Simulation summary

## cubic Laves phase Fe2Y
vdW-DF-cx results
μ_spin(Y): 0.28 μ_B
μ_spin(Fe): 1.75 μ_B
experimental value: ordered moment 1.77 μB (cubic, for Fe, from net magnetization and neutron Y moment)

## hcp yttrium
BEEF-vdW results
μ_spin(Y): 0.00 μ_B

## YFe3 (R-3m)
MS2 results
μ_spin(Y): 0.26 μ_B
μ_spin(Fe): 2.47 μ_B
experimental value: ordered moment 1.77 μB (polycrystal, for Fe, 2 K, mean over Fe sites)